## HgAg2SiS4 (space group I-42m)
DD-r2SCANH results
calculated minimum direct energy gap: 1.700 eV

## YGe2NbO8 (space group I-4), with the lattice vectors of ScGe2NbO8
HSE06 results
calculated minimum direct energy gap: 4.782 eV

## Rb5AuI4 (space group I4/mmm), +1.5% biaxial strain in the (001) plane
HISS results
calculated minimum direct energy gap: 3.559 eV

## strontium dioxide (space group Cmcm)
HSE06 results
calculated minimum direct energy gap: 4.800 eV

## sulfurous anhydride (space group P1), pressurized to 2 GPa
rVV10 results
calculated minimum direct energy gap: 2.663 eV

## Au2HgGeS2Te2 (space group Fmm2)
HSE06 results
calculated minimum direct energy gap: 0.357 eV

## ordered ZnSe0.5Te0.5 (space group R3m)
HSE06 results
calculated minimum direct energy gap: 1.472 eV
measured: ZnSe0.5Te0.5 (alloy, F-43m): band gap = 2.12 eV

## Ba2GeS4 (space group Ama2)
DD-r2SCANH results
calculated minimum direct energy gap: 4.642 eV

## AgNa2BiBr6 (space group R3), with the lattice vectors of KNa2BiBr6
HSE06 results
calculated minimum direct energy gap: 3.741 eV

## ordered Ge0.625Si0.375 (space group R3m)
PBEsol results
calculated minimum direct energy gap: 0.595 eV

## SnO2 (space group Cc)
r2SCAN results
calculated minimum direct energy gap: 2.869 eV
measured: SnO2 (P42/mnm): band gap = 3.5 eV (approximate)

## BeAg2GeTe3Se (space group P1)
r2SCAN results
calculated minimum direct energy gap: 0.797 eV

## bismuth oxysulphide (space group P-3m1)
TM results
calculated minimum direct energy gap: 2.059 eV

## ordered Ga0.75Al0.25As0.5Sb0.5 (space group R3m)
HSE12s+SOC results
remark: doubtful: the gap is so narrow that the bands may be crossed or inverted
calculated minimum direct energy gap: 0.137 eV

## Ag3NbS4 (space group P-43m)
r2SCAN results
calculated minimum direct energy gap: 2.188 eV

## titanium(IV) oxide-B
HLE17 results
calculated minimum direct energy gap: 2.910 eV
measured: TiO2 (anatase, I41/amd): smallest direct gap = 3.98 eV (experiment quoted from earlier work)

## K2Li2TiSe4 (space group C222), sheared by +2.25% between the [100] and [001] axes
B3LYP results
calculated minimum direct energy gap: 3.078 eV

## La3Se2SF3 (space group R32)
r2SCAN+SOC results
calculated minimum direct energy gap: 1.714 eV

## ordered SrSi0.5Ge0.5O3 (space group P21), with the lattice vectors of Ba2SiGeO6
HSE06 results
calculated minimum direct energy gap: 5.384 eV

## Mg2Hg4Se5S (space group Cm), (100) in-plane biaxial strain of +1.5%
HSE06 results
calculated minimum direct energy gap: 1.039 eV
energy difference ΔE with respect to the unstrained lattice: 2.876 meV per atom
mean in-plane stress (negative in compression): 1.104 GPa

## Sc2CF2 (space group P-3m1)
HISS+SOC results
calculated minimum direct energy gap: 2.865 eV

## B3GaAlSb5 (space group R3m)
HSE06 results
calculated minimum direct energy gap: 0.439 eV

## CdAg2TiS4 (space group I-4)
DD-RSH-CAM+SOC results
calculated minimum direct energy gap: 3.035 eV

## Ti4Pt4In2BiSb (space group I-4), +4.5% [110] uniaxial strain, lateral dimensions fixed
DD-r2SCANH+SOC results
calculated minimum direct energy gap: 0.911 eV